Compound  Symmetry  Case  Functional  Remark  Result  expt.
AgLaO₃  #167  -  SevenNet-l3i5 (machine-learned potential)  -  min. optical phonon freq. at Γ (imag. as negative) -68.44 1/cm  -
CaAuZn2Si  I4mm  -  r2SCAN  -  min. optical phonon freq. at Γ (imag. as negative) 86.10 1/cm  -
Ge₂LaRu₂  #139  -  r2SCAN  -  min. optical phonon freq. at Γ (imag. as negative) 102.2 1/cm  -
Zr2SSe2Te  P3m1  -  LDA  -  min. optical phonon freq. at Γ (imag. as negative) 33.27 1/cm  -
Ag₂STe₂  #12  -  PBEsol  -  min. optical phonon freq. at Γ (imag. as negative) 27.97 1/cm  -
RbAg2RhF6  R-3  +1.6% biaxial strain in the (11-20) plane, other dimensions held  r2SCAN  -  min. optical phonon freq. at Γ (imag. as negative) 59.80 1/cm; average electronic part of the relative permittivity 2.788; static refractive index n(0) averaged over directions 1.670  -
BiIn₄Sb₃  #215  -  LDA  -  min. optical phonon freq. at Γ (imag. as negative) 30.95 1/cm  -
Ba₂LaO₆Sb  #12  -  PBEsol  -  min. optical phonon freq. at Γ (imag. as negative) 50.82 1/cm; average electronic part of the relative permittivity 4.411; static refractive index n(0) averaged over directions 2.100  -
CoH₆La  #166  -  PBEsol  -  min. optical phonon freq. at Γ (imag. as negative) 103.7 1/cm; average electronic part of the relative permittivity 8.514; static refractive index n(0) averaged over directions 2.918; extraordinary minus ordinary refractive index 0.058  -
wolframite NiO₄W  -  -2% biaxial strain in the (001) plane  r2SCAN  not the ground state  min. optical phonon freq. at Γ (imag. as negative) 97.32 1/cm  -
layered CoLiO₂  -  -  PBEsol  -  min. optical phonon freq. at Γ (imag. as negative) 239.7 1/cm; κ_l,avg (300 K) 27.87 W/m·K; in-plane (⊥ c) lattice thermal conductivity at 300 K 37.96 W/m·K; phonon thermal conductivity along the c-axis at 300 K 7.702 W/m·K; isotropic average of the lattice thermal conductivity tensor at 300 K in the absence of isotopic disorder 28.33 W/m·K  thermal conductivity 4 W/(m K) (polycrystal, 280 K, steady-state)
Ru₂VZn  #123  -  HSE06  -  min. optical phonon freq. at Γ (imag. as negative) 98.12 1/cm  -
B₃Mo  #166  -  HSE12s  -  min. optical phonon freq. at Γ (imag. as negative) 269.7 1/cm  -
AgBaS₂ScSe  #63  -  PET-OMAD-S (machine-learned potential)  -  min. optical phonon freq. at Γ (imag. as negative) 38.27 1/cm  -
Cu2ZrTe3  C2/m  at 4 GPa  r2SCAN  -  min. optical phonon freq. at Γ (imag. as negative) 43.29 1/cm  -
BeS₄Zn₃  #215  -  PET-OMat-S (machine-learned potential)  -  min. optical phonon freq. at Γ (imag. as negative) 94.08 1/cm; κ_l,avg (300 K) 15.53 W/m·K; isotropic average of the lattice thermal conductivity tensor at 300 K in the absence of isotopic disorder 16.82 W/m·K  -
O₆PbSb₂  #12  -  HSE06  -  min. optical phonon freq. at Γ (imag. as negative) 33.35 1/cm  -
AuPZr₂  #38  -  PET-OMat-S (machine-learned potential)  -  min. optical phonon freq. at Γ (imag. as negative) 83.45 1/cm  -
ScCuSnS3  P21/m  -  PBEsol  -  min. optical phonon freq. at Γ (imag. as negative) 34.11 1/cm  -
chalcopyrite As₂CdSi  #122  +3% shear strain between [110] and [001]  r2SCAN  -  min. optical phonon freq. at Γ (imag. as negative) 50.93 1/cm  -
AsCa₂Rh₃  #166  -  HSE06  -  min. optical phonon freq. at Γ (imag. as negative) 96.71 1/cm  -
Al₄Ga₃N₈Sc  #156  -  r2SCAN  -  min. optical phonon freq. at Γ (imag. as negative) 58.32 1/cm; κ_l,avg (300 K) 95.09 W/m·K; in-plane (⊥ c) lattice thermal conductivity at 300 K 122.8 W/m·K; phonon thermal conductivity along the c-axis at 300 K 39.77 W/m·K; isotropic average of the lattice thermal conductivity tensor at 300 K in the absence of isotopic disorder 99.66 W/m·K  -
AlBN₂  #115  -  PBEsol  -  min. optical phonon freq. at Γ (imag. as negative) 230.7 1/cm; κ_l,avg (300 K) 131.7 W/m·K; in-plane (⊥ c) lattice thermal conductivity at 300 K 152.0 W/m·K; phonon thermal conductivity along the c-axis at 300 K 91.13 W/m·K; isotropic average of the lattice thermal conductivity tensor at 300 K in the absence of isotopic disorder 135.2 W/m·K  -
InN₅Sc₂Y₂  #107  -  PBEsol  -  min. optical phonon freq. at Γ (imag. as negative) -39.01 1/cm  -